When Ni2Pt (#141) is calculated with DFT-r2SCAN, the per-atom electron population of the occupied Ni(3d) states is 8.7, the centroid of the occupied Ni 3d PDOS (EF = 0) is -2.21 eV, the per-atom electron population of the occupied Pt(5d) states is 9.0 and the centroid of the occupied Pt 5d PDOS (EF = 0) is -3.84 eV.

When SrRhGa3 (#194) is calculated with DFT-r2SCAN, the reflectance at a wavelength of 450 nm is 46 %, the reflectance at a wavelength of 550 nm is 47 %, the reflectance at a wavelength of 633 nm is 60 % and the reflectance at a wavelength of 650 nm is 61 %.

We ran DFT-r2SCAN on Cu2PdSe4 (Imma) and found that its volume-normalized absorption cross section of a small nanosphere in water (400–700 nm) is 27 μm²/μm³ and its volume-normalized absorption cross section of a small nanosphere in water (700–1350 nm) is 6.1 μm²/μm³.

When YbPtSi (#62) is calculated with DFT-r2SCAN, the shortest Pt–Si distance is 2.50 Å and the shortest Yb–Pt distance is 2.95 Å.

We ran r²SCAN+rVV10 on CsTl2Bi2Cl9 (#164) and found that its density of states effective mass for electrons is 2.6 m_e, its CB effective density of states at 300 K is 1e+20 cm⁻³, its energy separation to the next conduction band is 0.00 eV, its hole effective mass mp* is 1.0 m_e, its DOS effective mass m*_DOS (holes) is 1.5 m_e and its effective density of states in the valence band at 300 K is 4.7e+19 cm⁻³.

We ran DFT-HSE06 on Fr2AgSbI6 (#225) and found that its computed direct band gap is 2.01 eV, its computed energy gap including spin-orbit interaction is 0.78 eV and its computed min. direct gap (incl. SOC) is 1.84 eV.

We ran r²SCAN+rVV10 on C9H12O4 (#1) and found that its density of states effective mass for electrons is 12 m_e, its CB effective density of states at 300 K is 1e+21 cm⁻³, its energy separation to the next conduction band is 0.26 eV, its hole effective mass mp* is 15 m_e, its DOS effective mass m*_DOS (holes) is 11 m_e and its effective density of states in the valence band at 300 K is 8.6e+20 cm⁻³.

We ran DFT-r2SCAN on FePt8Ga2 (#12) and found that its shortest Pt–Ga distance is 2.52 Å and its shortest Fe–Pt distance is 2.62 Å.

We ran DFT-r2SCAN on Tl2BeGeS4 (#82) and found that its mean atomic volume is 23 Å3/atom.

When ZrPt3Zn2 (#164) is calculated with DFT-r2SCAN, the interband part of Im ε(ω) at a photon energy of 3 eV is 13 and the interband part of Im ε(ω) at a photon energy of 5 eV is 8.8.

We ran DFT-r2SCAN on Ti2VZnN (#123) and found that its percentage of solar radiation absorbed by an opaque slab is 45 %, its visible light transmission (VLT) through a 10 nm film is 17 %, its hyperbolic bandwidth is 0.00 eV and its mean ε2 over 800–2500 nm (interband only, no Drude term) is 28.

We ran DFT-r2SCAN on potassium tantalum oxide (#221) and found that its computed direct band gap is 3.27 eV and its computed energy gap including spin-orbit interaction is 2.48 eV. In experiments on KTaO3 (Pm-3m), the smallest direct gap is 4.35 eV (single crystal, spectroscopic ellipsometry) and the band gap is 3.4 eV.

We ran r²SCAN+rVV10 on Cs3KNp2Se6 (#12) and found that its electric field gradient Vzz at K is 2.15 ×10²¹ V/m², its η of the EFG at K is 0.65, its unsigned quadrupole coupling constant (QCC) of K is 3.13 MHz and its frequency of the uppermost K NQR line is 1.67 MHz.

When cubic lead titanium oxide is calculated with DFT-r2SCAN, the shear modulus G is 103 GPa, the Young's modulus E is 263 GPa, the lateral contraction ratio ν is 0.27, the theoretical density is 8.26 g/cm3, the inverse volume compressibility is 193 GPa and the universal elastic anisotropy index is 0.02. Experimentally, PbTiO3 (P4mm) has a Young's modulus of 81 GPa (298 K) and a bulk modulus of 81.56 GPa. Experimentally, PbTiO3 (phase not stated) has a Poisson's ratio of 0.2 (approximate, ceramic with PbTiO3 main phase). Experimentally, PbTiO3 (tetragonal, P4mm) has a density of 7.95 g/cm³ (single crystal, 293 K).

When La2InTe (#47) is calculated with r²SCAN+rVV10, the electric field gradient Vzz at In is 12.0 ×10²¹ V/m², the η of the EFG at In is 0.20, the unsigned quadrupole coupling constant (QCC) of In is 223 MHz, the frequency of the uppermost In NQR line is 37.1 MHz, the electric field gradient Vzz at Te is 3.68 ×10²¹ V/m² and the η of the EFG at Te is 0.34.

When HoPSeS3 (P-1) is calculated with r²SCAN+rVV10, the electron effective mass at 24° from the a axis is 0.52 m_e, the electron effective mass at 21° from the normal to the ac plane is 0.77 m_e and the electron effective mass along a direction 24° from [001] is 2.5 m_e.